Experimentally, FeCoRuGe (F-43m) has a saturation moment per atom of 1.25 μB (5 K, isothermal magnetisation). Within r2SCAN, FeCoRuGe [P3m1] (P3m1 order with 67% unlike pairs) is found to have a net magnetic moment μ of 1.25 μ_B/atom.

Sc3N [R-3c] was studied in TPSS, where its theoretical bandgap energy equals 0.00 eV.

tetragonal Au2 O4 Sc1 [No. 88] was studied in PBEsol (remark: doubtful: a missing or small moment may come from starting with too little spin, or none), where its D(E) averaged from about 0.4 eV below to about 0.4 eV above E_F equals 0.515 states/eV per atom.

Cu3N [Pm-3m] (+3.6% shear strain between [001] and [110]) was studied in PBEsol, where its energy difference ΔE with respect to the unstrained lattice equals 1.031 meV/atom and its tangential stress equals 0.704 GPa.

Within HSE06, monoclinic Al4 Cu2 Nb1 W1 [No. 5] is found to have an average volume per atom of 14.7 Å³/atom.

delafossite LaCuO2 [No. 166] was studied in r2SCAN+D4 (remark: doubtful), where its harmonic average of the effective mass of holes over crystal directions equals 2.020 m₀.

monoclinic Al1 Au3 Mn1 [No. 11] was studied in HSE06, where its formation energy from the elements equals -0.37 eV/atom.

Within MS-B86bl, orthorhombic Nb1 Ru2 Ta3 W2 [No. 25] (remark: doubtful: it includes the strain energy of another functional's geometry) is found to have a formation energy from the elements of -0.27 eV/atom.

rhombohedral Al1 Ga2 Lu1 Ni4 [No. 166] ((10-10) plane strained biaxially by +1%) was studied in MACE-MPA-0 (machine-learned potential), where its average volume per atom equals 14.1 Å³/atom.

Within LDA, tetragonal Pt1 Rh1 Sc1 Sn1 [No. 119] is found to have a D(E) averaged from about 0.2 eV below to about 0.2 eV above E_F of 0.481 states/eV per atom and a Fermi velocity averaged over the Fermi surface of 2.715 10⁵ m/s.

Within PBEsol, tetragonal Al2 Nb5 Ta1 W4 [No. 107] is found to have an average volume per atom of 16.5 Å³/atom.

Within r2SCANh, tetragonal Ga2 Se2 Te1 [No. 109] is found to have a theoretical smallest direct gap of 2.747 eV.

Within HSE06, rhombohedral Cd2 Se5 Sn2 Zn1 [No. 160] is found to have a D(E) averaged from about 0.2 eV below to about 0.2 eV above E_F of 0.044 states/eV per atom.

Within r2SCAN, tetragonal Ba1 O6 Pb1 Ta2 [No. 123] ((001) plane strained biaxially by +2%) is found to have a theoretical bandgap energy of 0.00 eV.

cubic C3 Sc4 [No. 220] (-2.4% (110) biaxial strain, out-of-plane dimension fixed) was studied in HSE06, where its theoretical bandgap energy equals 0.84 eV.

Within SevenNet-l3i5 (machine-learned potential), rhombohedral As1 F1 Sr2 [No. 166] is found to have an average volume per atom of 26.9 Å³/atom.

rhombohedral ordered RuSi0.75Ge0.25 [No. 146] (+2.4% uniaxial deformation along [1-100], cell otherwise fixed) was studied in HSE06, where its theoretical bandgap energy equals 0.64 eV.

rhombohedral C2 Mo2 N3 Ti3 [No. 160] was studied in r2SCAN, where its formation energy from the elements equals -1.01 eV/atom.

Within vdW-DF-cx, tetragonal Mn2 Pt1 Ti1 [No. 123] (spin spiral with a rotation angle of 90°) is found to have a net magnetic moment μ of 0.00 μ_B/atom.

triclinic Ag2 Ge1 Mg1 Se4 [No. 1] was studied in BLYP (remark: doubtful: it includes the strain energy of another functional's geometry), where its formation energy from the elements equals -0.49 eV/atom.

Within HSE06, tetragonal I1 Lu3 O4 [No. 123] (keeping the Lu3O4At lattice) is found to have a theoretical bandgap energy of 2.75 eV.

Within r2SCAN, tetragonal Al3 Ni1 Ru2 [No. 123] (+0.8% uniaxial deformation along [001]) is found to have a mean strain normal to the load axis of -0.238 %.

orthorhombic Cd2 Hg2 S3 Te1 [No. 47] was studied in TM, where its formation energy from the elements equals -0.27 eV/atom.

tetragonal F2 O1 Sb2 Sr2 Ti2 [No. 139] ((001) plane strained biaxially by -1%) was studied in SevenNet-0 (machine-learned potential), where its average volume per atom equals 19.9 Å³/atom.